Simulation summary

PET-MAD-S 1.6 (machine-learned potential) predicts that GaAl2As3 [I-4m2] ([001] axis strained uniaxially by -1%) has an atomic volume of 22.8 A^3/atom. MACE-MPA-0 (machine-learned potential) gives Ca3In2O6 [I4/mmm] an E_form of -2.27 eV/atom. In the lab, CuCrO2 (R-3m) at ambient pressure shows a band gap of 3.2 eV. GGA-PBEsol predicts that CuCrO2 [Cmcm] (at 3 GPa) has a calculated E_gap of 1.04 eV. HSE predicts that MgYAl4 [Immm] has an average DOS within approximately ±0.2 eV of the Fermi level of 0.321 states/eV per atom. GGA-PBEsol predicts that In4GeP2S [I-42m] has an arithmetic mean of the Voigt and Reuss shear moduli of 26.38 GPa, a Young's modulus (Voigt–Reuss–Hill average) of 68.70 GPa, a stiffness matrix element C11 of 79.08 GPa, a stiffness matrix element C12 of 47.79 GPa and a stiffness matrix element C13 of 46.14 GPa. In experiments on Sr3V2O8 (R-3m), the band gap is 3.45 eV (powder, 295 K, UV-visible diffuse reflectance). MS-B86bl gives Sr3V2O8 [R-3m] a calculated minimum direct energy gap of 4.037 eV. r²SCAN gives TaMoW6 [Cmmm] an electron-phonon interaction constant lambda of 0.214 and an electron mean free path λ (300 K) of 22.09 nm. AM05 predicts that YScAu2O6 [P2/m] (remark: doubtful: the gap is so narrow that the bands may be inverted) has an electron effective mass of 2.98 mₑ. PBEsol+D3(BJ) gives In4AsSb3 [Pmm2] (+2% biaxial strain in the (001) plane, other dimensions held) a calculated E_gap of 0.00 eV. WC predicts that Zn5S3Se2 [R-3m] has an average DOS within approximately ±0.2 eV of the Fermi level of 0.157 states/eV per atom. PET-OMat-S (machine-learned potential) predicts that ZnCd2Se3 [I212121] has an E_form of -0.52 eV/atom. HSE predicts that WRhPt [Imm2] has a calculated E_gap of 0.00 eV. HSE12 gives CoPt2Ni [P2/m] an average DOS within approximately ±0.2 eV of the Fermi level of 0.283 states/eV per atom, a spin polarization near EF of -9.41 %, an arithmetic mean of the Voigt and Reuss shear moduli of 103.3 GPa, a Young's modulus (Voigt–Reuss–Hill average) of 265.3 GPa, a max. atomic spin moment ms of 2.294 Bohr magnetons and a Poisson's ratio from the Hill-averaged bulk and shear moduli of 0.284. r²SCAN gives HfV5 [Cmmm] (in the unit cell of NbV5) an average DOS within approximately ±0.2 eV of the Fermi level of 1.594 states/eV per atom, a polarization-averaged intraband plasma energy of 5.413 eV and a bulk resistivity × MFP, directional mean of 5.633 10⁻¹⁶ Ω m². vdW-DF3-opt2 gives ordered In0.125Ga0.125Al0.75N [P3m1] a hole effective mass mh* harmonically averaged over directions of 0.783 mₑ. rVV10 gives ordered TiS0.4Se1.2Te0.4 [P3m1] (ε_biax = +1% in the (0001) plane) a calculated E_gap of 0.00 eV. LDA gives In4NSb3 [Amm2] an atomic volume of 28.2 A^3/atom. PET-MAD-S 1.6 (machine-learned potential) predicts that Sn5Si3C2 [R3m] has an atomic volume of 20.5 A^3/atom. GGA-PBEsol predicts that LaZnAsN [R3m] has a bulk modulus of 79 GPa. AM05 gives Au2AgZn [P4mm] an E_form of -0.10 eV/atom. As measured, ThO2 (Fm-3m) has a volume of 14.57 Å³/atom (diffraction). MS0 predicts that ThO2 [Fm-3m] has an atomic volume of 14.5 A^3/atom. PET-MAD-S 1.6 (machine-learned potential) gives MgAuZn [Pm] an arithmetic mean of the Voigt and Reuss shear moduli of 22.72 GPa, a Young's modulus (Voigt–Reuss–Hill average) of 62.47 GPa, a Poisson's ratio from the Hill-averaged bulk and shear moduli of 0.375, a longitudinal sound velocity vl (polycrystalline) of 3.444 km/s, a transverse elastic wave velocity in the polycrystal of 1.542 km/s and a Debye temperature derived from elastic moduli of 203.0 K. HSE predicts that SnPtS2Te2 [P3m1] (remark: doubtful: it includes the strain energy of another functional's geometry) has an E_form of -0.37 eV/atom. mBEEF gives BaLaCd2Zn2 [P-3m1] an E_form of -0.38 eV/atom. rVV10 predicts that ordered Hf0.5Zr0.5S1.5Te0.5 [Cm] ((100) in-plane biaxial strain of +1.5%, no out-of-plane cell relaxation) has a lowest zone-centre optic mode frequency (negative when imaginary) of 56.37 cm⁻¹. HSE predicts that Cu3NiAl8 [Pm-3m] has an E_form of -0.26 eV/atom. LDA predicts that InAl3PSb3 [R3m] (-2% uniaxial strain along [11-20]) has a strain energy per atom of 3.003 meV per atom and a tension-positive uniaxial stress of -1.750 GPa. PBEsol+D3(BJ) gives Cd4Mg2Se3STe2 [C2] a calculated minimum direct energy gap of 0.825 eV. GGA-PBEsol gives In8Bi3P5 [I-4m2] a transverse elastic wave velocity in the polycrystal of 1.846 km/s and a Debye temperature derived from elastic moduli of 198.9 K. PBEsol+DMFT gives CrS [P6_3/mmc] (in the unit cell of CrSe) a largest local d moment surviving at long times in the paramagnet of 4.061 Bohr magnetons and a highest instantaneous on-site magnetic moment of the d electrons of 4.176 Bohr magnetons. r²SCAN+D3(BJ)-ATM gives Ta2Hf5 [I4/mmm] an E_form of 0.12 eV/atom. PET-OMat-S (machine-learned potential) predicts that LaAu2ZnSi [I-4m2] (remark: without LO-TO splitting) has a top zone-centre optical mode of 252 cm⁻¹.